First-principles data

Formula & Space group & System & measured & Functional & Remark & Result \\
\hline
ZrLa$_2$CaO$_6$ & No. 146 & - & - & HSE06+BSE & doubtful & binding energy E$_{bind}$ of the lowest momentum-direct exciton 0.902 eV; energy of the first bright exciton 5.302 eV; n at 589 nm including e–h interaction 2.119 \\
NbW$_2$TiC$_4$ & No. 25 & - & - & PBEsol & - & formation energy -0.38 eV per atom \\
Rb$_2$LiSb & Cmcm & - & - & SevenNet-0+D3(BJ) (machine-learned potential) & - & cell volume per atom 38.3 Å^3/atom \\
MnTi$_3$Co$_4$ & No. 229 & - & - & PBEsol & - & D(E) averaged from about 0.2 eV below to about 0.2 eV above E$_F$ 0.869 states/eV per atom; spin polarisation of the electronic states near the Fermi level 9.49 %; Voigt–Reuss–Hill shear modulus 76.84 GPa; aggregate Young's modulus Y (VRH) 203.2 GPa; elastic stiffness coefficient c$_{11}$ 268.7 GPa; elastic stiffness coefficient c$_{12}$ 151.6 GPa \\
Ir$_2$HfY & No. 123 & - & - & SevenNet-l3i5 (machine-learned potential) & - & K$_0$ 155 GPa \\
W$_2$GeSi$_3$ & No. 5 & - & - & HSE03+SOC & - & D(E) averaged from about 0.2 eV below to about 0.2 eV above E$_F$ 0.263 states/eV per atom \\
CsClF$_2$ & No. 12 & - & - & PET-MAD-S 1.6+D3(BJ) (machine-learned potential) & without LO-TO splitting & top zone-centre optical mode 459 cm^-1 \\
Ca$_2$V$_2$O$_7$ (calcium pyrovanadate) & No. 2 & - & band gap = 2.67 eV (powder, UV-visible absorption edge) & HSEsol & - & theoretical bandgap energy 4.52 eV \\
Ca$_2$CuO$_3$ (dicalcium cuprate) & No. 71 & - & - & PET-OMAD-S (machine-learned potential) & - & K$_0$ 119 GPa \\
PtGe (platinum monogermanide) & No. 12 & at a pressure of 2 GPa & - & TM & - & D(E) averaged from about 0.2 eV below to about 0.2 eV above E$_F$ 0.417 states/eV per atom \\
KMg2BO3Cl2 & R32 & - & - & r2SCAN & - & orientationally averaged effective hole mass (harmonic average) 3.951 m_e; ω$_{max}$(Γ) of the simulation cell 1275 cm^-1 \\
RbKCl2 & Fm-3m & - & - & PET-MAD-S 1.6 (machine-learned potential) & - & cell volume per atom 28.7 Å^3/atom \\